Simulation summary

Task: estimate the r²SCAN result for Hf<sub>3</sub>Zr<sub>3</sub>PdSb<sub>2</sub> in P-62m.
Answer: cell length a 7.787 angstrom, unit cell dimension c 3.686 angstrom, mass per unit volume 9.943 g/cm³ and average nearest-neighbor distance 2.849 angstrom

Task: estimate the r2SCAN+rVV10 result for PbSiC<sub>2</sub> in Pmm2 (at 1.5 GPa).
Answer: cell length a 2.665 angstrom, unit-cell parameter b 3.119 angstrom, unit cell dimension c 7.333 angstrom, mass per unit volume 7.065 g/cm³, average nearest-neighbor distance 1.886 angstrom and shortest center-to-vertex distance in the Pb coordination polyhedron 2.519 angstrom

Experiment gives Cr2GaN (P63/mmc) a density of 6.82 g/cm³ (theoretical density from lattice parameters).
Task: estimate the PBEsol result for Cr<sub>2</sub>GaN in R3m (ferromagnetic).
Answer: cell length a 2.827 angstrom, unit cell dimension c 18.61 angstrom, mass per unit volume 7.259 g/cm³ and average nearest-neighbor distance 2.102 angstrom

In the lab, AuI (tetragonal, P42/ncm) shows a density of 8.25 g/cm³.
Task: estimate the rev-vdW-DF2 result for AuI in Cmcm.
Answer: cell length a 6.726 angstrom, unit-cell parameter b 7.020 angstrom, unit cell dimension c 5.705 angstrom, mass per unit volume 7.986 g/cm³ and average nearest-neighbor distance 2.638 angstrom

Q: What does r²SCAN give for Pt<sub>5</sub>Cu<sub>2</sub>Al<sub>7</sub> in Cmmm ((001) plane strained biaxially by -0.8%)?
A: The cell length a is 4.078 angstrom, the unit-cell parameter b is 28.56 angstrom, the unit cell dimension c is 3.341 angstrom, the mass per unit volume is 11.02 g/cm³, the average nearest-neighbor distance is 2.614 angstrom and the shortest center-to-vertex distance in the Cu coordination polyhedron is 2.602 angstrom.

Task: estimate the r²SCAN result for Ga<sub>2</sub>AlBP<sub>3</sub>Sb in P3m1 ((0001) plane strained biaxially by +1.5%).
Answer: cell length a 3.865 angstrom, unit cell dimension c 12.70 angstrom, mass per unit volume 3.963 g/cm³, average nearest-neighbor distance 2.332 angstrom, shortest center-to-vertex distance in the Sb coordination polyhedron 2.299 angstrom and first-shell Sb bond distance (max.) 2.523 angstrom

Task: estimate the HSE06+D3 result for TiSHCl in R3m ((0001) plane strained biaxially by -1.6%).
Answer: cell length a 3.188 angstrom, unit cell dimension c 19.31 angstrom, mass per unit volume 3.410 g/cm³, average nearest-neighbor distance 2.146 angstrom, shortest center-to-vertex distance in the Ti coordination polyhedron 1.841 angstrom and first-shell Ti bond distance (max.) 1.841 angstrom

Task: estimate the HSE06 result for PbCd<sub>4</sub>Se<sub>5</sub> in Imm2.
Answer: cell length a 4.380 angstrom, unit-cell parameter b 22.64 angstrom, unit cell dimension c 6.243 angstrom, mass per unit volume 5.643 g/cm³, average nearest-neighbor distance 2.687 angstrom and shortest center-to-vertex distance in the Se coordination polyhedron 2.655 angstrom

Q: What does HSE06 give for HfAl<sub>2</sub>F<sub>8</sub> in C2/m ((010) plane strained biaxially by -2%)?
A: The cell length a is 8.247 angstrom, the unit-cell parameter b is 6.883 angstrom, the unit cell dimension c is 5.072 angstrom, the mass per unit volume is 4.435 g/cm³, the average nearest-neighbor distance is 1.910 angstrom and the shortest center-to-vertex distance in the Hf coordination polyhedron is 1.977 angstrom.

Q: What does HSE06 give for Rb<sub>2</sub>CaSe<sub>2</sub>O<sub>8</sub> in R-3m?
A: The cell length a is 5.741 angstrom, the unit cell dimension c is 21.84 angstrom, the mass per unit volume is 3.970 g/cm³, the average nearest-neighbor distance is 1.863 angstrom, the shortest center-to-vertex distance in the Ca coordination polyhedron is 2.531 angstrom and the first-shell Ca bond distance (max.) is 2.531 angstrom.

Q: What does r²SCAN give for Cu<sub>3</sub>Pd<sub>3</sub>In<sub>2</sub>SnSb in Pm ((001) plane strained biaxially by +0.5%)?
A: The cell length a is 5.443 angstrom, the unit-cell parameter b is 4.395 angstrom, the unit cell dimension c is 7.532 angstrom, the mass per unit volume is 9.031 g/cm³, the average nearest-neighbor distance is 2.612 angstrom and the shortest center-to-vertex distance in the Sb coordination polyhedron is 2.471 angstrom.

Task: estimate the HSE06 result for Mg2Pb3Se3S2 in Imm2.
Answer: cell length a 4.051 angstrom, unit-cell parameter b 5.920 angstrom, unit cell dimension c 20.78 angstrom, mass per unit volume 6.472 g/cm³, average nearest-neighbor distance 2.773 angstrom and shortest center-to-vertex distance in the Pb coordination polyhedron 2.836 angstrom

Experiment gives Ce3Ni2B2N3 (I4/mmm) a = 3.57, c = 20.25 Å (295 K, X-ray powder diffraction).
Task: estimate the r²SCAN result for Ce<sub>3</sub>Ni<sub>2</sub>B<sub>2</sub>N<sub>3</sub> in I4/mmm.
Answer: cell length a 3.563 angstrom, unit cell dimension c 20.20 angstrom, mass per unit volume 7.788 g/cm³, average nearest-neighbor distance 2.012 angstrom, shortest center-to-vertex distance in the N coordination polyhedron 1.468 angstrom and first-shell N bond distance (max.) 2.571 angstrom

In experiments on C17H22O5S (P1), a = 7.61, b = 8.278, c = 8.347 Å (single crystal, 100 K, single-crystal X-ray diffraction, on the paper's own axes).
Q: What does rVV10 give for C17H22O5S in P1 (at 6 GPa)?
A: The cell length a is 6.804 angstrom, the unit-cell parameter b is 7.488 angstrom, the unit cell dimension c is 8.043 angstrom, the mass per unit volume is 1.728 g/cm³, the average nearest-neighbor distance is 1.156 angstrom and the shortest center-to-vertex distance in the S coordination polyhedron is 1.824 angstrom.

Task: estimate the HSE06 result for MgZn3Hg2Te6 in C2 (-1.6% biaxial strain in the (001) plane).
Answer: cell length a 6.203 angstrom, unit-cell parameter b 18.80 angstrom, unit cell dimension c 6.446 angstrom, mass per unit volume 6.131 g/cm³, average nearest-neighbor distance 2.694 angstrom and shortest center-to-vertex distance in the Hg coordination polyhedron 2.815 angstrom

Task: estimate the PBEsol result for TiMnCo<sub>4</sub> in F-43m.
Answer: cell length a 6.533 angstrom, mass per unit volume 8.066 g/cm³, average nearest-neighbor distance 2.438 angstrom, shortest center-to-vertex distance in the Co coordination polyhedron 2.303 angstrom and first-shell Co bond distance (max.) 2.316 angstrom

Q: What does r²SCAN give for ordered SrSn<sub>0.75</sub>Si<sub>0.25</sub> in Pmm2?
A: The cell length a is 4.429 angstrom, the unit-cell parameter b is 5.034 angstrom, the unit cell dimension c is 11.90 angstrom, the mass per unit volume is 4.599 g/cm³, the average nearest-neighbor distance is 3.126 angstrom and the shortest center-to-vertex distance in the Si coordination polyhedron is 2.781 angstrom.

Task: estimate the HSE06 result for Zn3SeTe2 in C222.
Answer: cell length a 4.267 angstrom, unit-cell parameter b 7.193 angstrom, unit cell dimension c 9.507 angstrom, mass per unit volume 6.035 g/cm³, average nearest-neighbor distance 2.610 angstrom and shortest center-to-vertex distance in the Zn coordination polyhedron 2.553 angstrom

Task: estimate the r²SCAN result for weberite-type La<sub>3</sub>TaO<sub>7</sub> in Cmcm.
Answer: cell length a 11.19 angstrom, unit-cell parameter b 7.577 angstrom, unit cell dimension c 7.776 angstrom, mass per unit volume 7.149 g/cm³ and average nearest-neighbor distance 2.161 angstrom

Q: What does r²SCAN give for HfTi<sub>2</sub>Se<sub>6</sub> in C2/m ((001) plane strained biaxially by -1.6%)?
A: The cell length a is 12.43 angstrom, the unit-cell parameter b is 4.811 angstrom, the unit cell dimension c is 8.338 angstrom, the mass per unit volume is 5.758 g/cm³, the average nearest-neighbor distance is 2.535 angstrom and the shortest center-to-vertex distance in the Ti coordination polyhedron is 2.505 angstrom.

Q: What does r²SCAN give for Hf<sub>2</sub>TiIrO<sub>8</sub> in C2/m ((001) plane strained biaxially by -1.5%)?
A: The cell length a is 9.262 angstrom, the unit-cell parameter b is 6.202 angstrom, the unit cell dimension c is 4.796 angstrom, the mass per unit volume is 8.741 g/cm³, the average nearest-neighbor distance is 1.984 angstrom and the shortest center-to-vertex distance in the Ir coordination polyhedron is 1.970 angstrom.

Q: What does HSE06+D3 give for HfZr2S5Te in P1 (-2% biaxial strain in the (001) plane)?
A: The cell length a is 6.273 angstrom, the unit-cell parameter b is 6.274 angstrom, the unit cell dimension c is 7.323 angstrom, the mass per unit volume is 4.962 g/cm³, the average nearest-neighbor distance is 2.560 angstrom and the shortest center-to-vertex distance in the Hf coordination polyhedron is 2.509 angstrom.

Q: What does r²SCAN give for Zr<sub>3</sub>NiLiCuAl<sub>3</sub> in P-62c (at 12 GPa)?
A: The cell length a is 6.364 angstrom, the unit cell dimension c is 7.786 angstrom, the mass per unit volume is 5.884 g/cm³, the average nearest-neighbor distance is 2.511 angstrom, the shortest center-to-vertex distance in the Cu coordination polyhedron is 2.461 angstrom and the first-shell Cu bond distance (max.) is 2.739 angstrom.

Q: What does HSE06 give for ordered Mg<sub>0.5</sub>Hg<sub>0.5</sub>Te in Fdd2?
A: The cell length a is 9.189 angstrom, the unit-cell parameter b is 9.189 angstrom, the unit cell dimension c is 13.08 angstrom, the mass per unit volume is 5.776 g/cm³ and the average nearest-neighbor distance is 2.807 angstrom.